According to GGA-PBEsol, Pt [Fm-3m] has a lattice constant a of 3.913 Å, a density of 21.64 g/cm³ and a mean distance to the nearest neighbour of 2.767 Å. Experiment gives Pt (Fm-3m) a = 3.92 Å (fcc) and a density of 21.4 g/cm³ (at STP).
At the GGA-PBEsol level, cesium potassium tin bromide (CsKSn₂Br₆) [P4/mmm] (keeping the CsKSn₂I₆ lattice) shows a calculated band gap of 1.10 eV.
At the DFT-LDA level, CoPdGeSi [Pmn2₁] shows a volume of 13.3 Å³/atom.
At the PET-OMat-S (machine-learned potential) level, Ce₃TaO₆Cl₃ [P6₃/m] ((0001)-plane biaxial strain: +1.6%) shows a volume of 16.3 Å³/atom. Experimentally, unstrained Ce3TaO6Cl3 (P63/m) has a volume of 15.49 Å³/atom (diffraction).
At the LAK level, Al₄NP₂Sb [P4̄m2] shows a calculated smallest direct gap of 0.703 eV.
According to RPBE, SrNbAsS₆ [P312] (remark: doubtful) has a density of states within about 0.2 eV of the Fermi level of 0.224 states/eV per atom.
At the GGA-PBE level, TiSiC₂ [P3m1] (under biaxial strain of +2% in the (0001) plane, other dimensions fixed) (remark: doubtful) shows a static dielectric constant of 23.5.
According to rigid-ion Morse (force field), Sn₃GeO₈ [P2] (+1% [010] uniaxial strain) has a volume of 11.2 Å³/atom.